| Formula | Space group | System | Theory | net spin moment [μB per atom] | experimental value |
|---|---|---|---|---|---|
| CrSbS3 | - | isolated sheet, biaxially strained in plane by -1.2% | LDA | 0.57 | - |
| neodymium ruthenium oxide (NdRuO3) | Pm-3m, No. 221 | - | PBE | 0.88 | - |
| niobium chromium nitride (NbCrN2) | P4/mmm, No. 123 | constrained to the NbVN2 lattice | revTPSS | 0.56 | - |
| MnFePtPd intermetallic | Pmmm, No. 47 | constrained to the MnFePtNi lattice | TPSS | 1.41 | - |
| copper tin oxide (CuSn3O4) | Fmm2, No. 42 | - | r2SCAN+D3(BJ) | 0.00 | - |
| potassium titanium selenide (KTiSe2) | R3m, No. 160 | under biaxial strain of -4.5% in the (0001) plane, other dimensions fixed | PBEsol | 0.00 | - |
| BiVN2F2 | Cmmm, No. 65 | +6.75% shear deformation between [001] and [100] | PBEsol | 0.19 | - |
| sodium chromium selenide (NaCrSe2) | R-3m, No. 166 | - | PBE | 0.75 | saturation moment per atom = 0.75 μB (single crystal, in a saturating field, 2 K, SQUID magnetometry) |